Calculated properties

1. AlSnN₂Br (space group I4̄m2), (1 0 0) surface, thickness t = 5.5 Å: DFT (LDA) work function 5.5 eV
2. In₂Ga₂Se₃Te, As dopant on a Se site (As_Se) (site 3 of 3) in a sheet, x_As = 16.7%: DFT-PBEsol (remark: doubtful) work function 5.3 eV
3. SrAlGe (space group P-6m2), (11-20) surface, 10.7 Å film: DFT-PBEsol work function 3.8 eV
4. TiGeSi (space group C2/c), (0 0 1) surface, thickness t = 8.6 Å: DFT-PBEsol work function 3.9 eV
5. CoPtSi₂ (space group P2₁), (0 0 1) surface, thickness t = 4.7 Å: DFT-PBE work function 5.0 eV
6. CaAu₂Cd (space group Fm3̄m), (1 1 0) surface, thickness t = 4.9 Å: DFT-PBEsol work function 3.3 eV
7. Fe₂Co₅ (space group C2/m), (1 0 0) surface, thickness t = 12.2 Å: DFT-PBE work function 4.4 eV
8. PtNiSi (space group I4̄m2), (1 0 0) surface, thickness t = 9.7 Å: DFT-PBEsol work function 5.1 eV
9. AgIn (space group P3m1), (112̄0) surface, thickness t = 9.4 Å: rSCAN work function 4.0 eV
10. Pt₂InAs (space group Pmn2₁), (1 0 0) surface, thickness t = 5.5 Å: DFT-PBE work function 4.7 eV
11. PtPdZn₂ (space group Cmcm), (0 0 1) surface, thickness t = 4.0 Å: DFT-PBE work function 4.6 eV
12. PdTaNbS6 (space group Cm), sheet, 1 layer: DFT-PBE work function 5.7 eV
13. TlGaSSe, As dopant on a S site (As_S) in a sheet, x_As = 11.1%: DFT-PBE (remark: doubtful) work function 5.5 eV
14. hexagonal tantalum disilicide, (0001) surface, thickness t = 8.7 Å: DFT (LDA) work function 4.4 eV; vs expt.: TaSi2 (P6222): work function 4.71 eV (298 K)
15. δ′-dititanium nitride, (1 1 0) surface, thickness t = 10.2 Å: DFT-PBEsol work function 3.3 eV
16. HfZr2N3 (space group C2/m), (010) surface, 9.6 Å film: optB88-vdW work function 3.4 eV
17. WC-type niobium(III) nitride, (112̄0) surface, thickness t = 11.8 Å: DFT-PBE work function 4.1 eV; vs expt.: NbN (phase not stated): work function 3.92 eV
18. WPSb (space group Cmc2₁), (0 1 0) surface, thickness t = 18.1 Å: r2SCAN+rVV10 work function 4.9 eV
19. RuCuAl₂ (space group Cmme), (1 1 0) surface, thickness t = 8.7 Å: DFT-PBE work function 4.6 eV
20. LaCuAl₃ (space group I4mm), (1 0 0) surface, thickness t = 10.6 Å: DFT-PBEsol work function 4.0 eV
21. EuZn₃ (space group Fm3̄m), (1 1 0) surface, thickness t = 7.0 Å: DFT-PBEsol work function 3.4 eV
22. Ta₂MoReS₈ (space group Cm), sheet, 2 monolayers: r2SCAN+rVV10 work function 5.7 eV
23. B19 WIr (space group Pmma), (1 0 0) surface, thickness t = 6.7 Å: DFT (LDA) work function 5.0 eV
24. GaGeTe, neutral Ga vacancy in a sheet, 24-atom cell: DFT-PBE (remark: doubtful) work function 4.9 eV
25. copper germanium selenide (space group Cc), (0 1 0) surface, thickness t = 5.9 Å: DFT-PBEsol work function 5.3 eV
26. TiAl₄ (space group Immm), (0 0 1) surface, thickness t = 7.0 Å: WC work function 4.6 eV
27. graphite (carbon) (space group P6₃/mmc), sheet, 1-layer: DFT (LDA) (remark: doubtful) work function 4.5 eV; vs expt.: C (P63/mmc): work function 4.8 eV (film, 7 layers, Kelvin probe force microscopy in ultra-high vacuum)
28. TaCo₃, (0001) film, thickness: approx. 10 Å: DFT-r2SCAN work function 4.9 eV
29. 1T-titanium(IV) selenide, sheet, 3 monolayers: rev-vdW-DF2 work function 5.5 eV
30. BeCo (space group Pm-3m), (110) surface, 10.9 Å film: rSCAN work function 5.0 eV
31. nickel (space group Fm3̄m), (1 1 0) surface, thickness t = 4.9 Å: DFT-PBEsol work function 4.6 eV; vs expt.: work function 5.04 eV (fcc, single crystal, (110) face, photoemission)
32. Hf4AuCu (space group C2/m), (100) surface, 11.4 Å film: revPBE work function 3.3 eV